Calculated properties

Zn2PN3 (Cmc21) by mBJ => calculated mBJ band gap 3.81 eV; vs experiment: band gap = 4.2 eV (powder, N K-edge X-ray emission and absorption spectroscopy)
α-strontium metasilicate (C2/c, no. 15) by mBJ => calculated mBJ band gap 7.40 eV